Simulation summary

| formula | space group | system | experiment | method | remark | result |
|---|---|---|---|---|---|---|
| Ni2PCl | P-4m2 | +3% biaxial strain in the (001) plane | - | WC | - | strain energy 10.14 meV/atom; avg. in-plane stress (+ = tension) 3.490 GPa |
| Mn2SSe | C2/m | +1.6% uniaxial strain along [001] | - | HSE06 | - | calculated Eg 2.3 eV |
| YAlO3 | I4/mcm | - | - | PBE | - | softest optical mode frequency at q = 0 (negative if unstable) -174.5 cm^-1 |
| YAlGa2N4 | Cm | - | - | PET-OMAD-S (machine-learned potential) | - | volume per atom 10 Å3/atom |
| RuSbBr6 | P-31m | - | - | LDA | doubtful: it includes the strain energy of another functional's geometry | ΔHf -0.7 eV/atom |
| ordered Mg0.5Zn0.5O | Cm | - | - | mBJ | doubtful | hole effective mass (harmonic mean over directions) 1.587 m_0 |
| Hf2ZrVS8 | P-3m1 | - | - | vdW-DF-cx | - | largest local spin magnetic moment μ_spin 1.157 Bohr magnetons |
| La2Ni2ZnB2 | C2/c | - | - | PBE | - | a 16.43 Å; b-axis lattice constant 5.919 Å; cell parameter along the c axis 10.25 Å; conventional unit cell angle β 115.2 degrees |
| TaVO5 | I4mm | - | TaVO5 (Pnma): volume 16.19 Å³/atom (diffraction) | PBE | - | volume per atom 17 Å3/atom |
| Ga4N3As | Amm2 | at 1.5 GPa | - | LDA | - | density of states within about 0.2 eV of the Fermi energy 0.082 states/eV per atom |
| B1 CrN | - | - | formation enthalpy -28.3 kcal/mol, or -0.614 eV/atom (298 K) | MACE-MPA-0 (machine-learned potential) | not the ground state | ΔHf -0.4 eV/atom |
| FeCrSi2 | P21 | - | - | PBEsol | - | density of states within about 0.2 eV of the Fermi energy 0.919 states/eV per atom; spin polarization around the Fermi energy 4.62 %; largest local spin magnetic moment μ_spin 0.403 Bohr magnetons |
| Ti4PdPt3Ge4 | P-43m | - | - | PBEsol | - | stiffness matrix element C44 83.44 GPa; Hill-averaged Poisson ratio 0.331; polycrystalline longitudinal elastic wave velocity vl 5.102 km s⁻¹; isotropic aggregate VS 2.562 km s⁻¹; ΘD (elastic) 331.4 K |
| CdCaF4 | Cmmm | - | - | PET-MAD-S 1.6 (machine-learned potential) | - | volume per atom 16 Å3/atom |
| CrCl3 | - | isolated sheet, in-plane strain: +3%, biaxial | - | HSE06 | - | ionisation energy 8.3 eV |
| rock-salt ZrN | Fm-3m | +2% [111] uniaxial strain | - | PET-OMat-S (machine-learned potential) | - | strain energy 3.928 meV/atom; uniaxial stress (tension positive) 5.248 GPa |
| Sc4InBN6 | Cm | - | - | TPSS | doubtful: it includes the strain energy of another functional's geometry | ΔHf -1.1 eV/atom |
| w-BN | - | +2% [0001] uniaxial strain | unstrained BN (F-43m): volume 5.91 Å³/atom (diffraction) | SevenNet-l3i5 (machine-learned potential) | - | volume per atom 6 Å3/atom |
| ordered Mg0.375Zn0.625O | P3m1 | P3m1-type order, 25% pairs of dissimilar atoms | - | MACE-MPA-0+D3(BJ) (machine-learned potential) | - | ΔHf -2.1 eV/atom |
| ordered Hf0.5Zr0.5N | P-6m2 | - | - | PBE | - | ΔHf -1.7 eV/atom |
| Ni4GeSi3 | Amm2 | -0.75% biaxial strain in the (001) plane | - | PBEsol | - | density of states within about 0.2 eV of the Fermi energy 0.292 states/eV per atom; strain energy 1.303 meV/atom; avg. in-plane stress (+ = tension) -2.395 GPa |
| Rb4PtPdC4 | P-3m1 | (0001) plane strained biaxially by -1.5% | - | PBEsol | - | calculated Eg 1.3 eV |
| Ta2CSi | R-3m | - | - | PBEsol | - | volume per atom 14 Å3/atom |
| ZrTi2N3 | P-3m1 | - | - | PET-OMat-S (machine-learned potential) | - | ΔHf -1.8 eV/atom |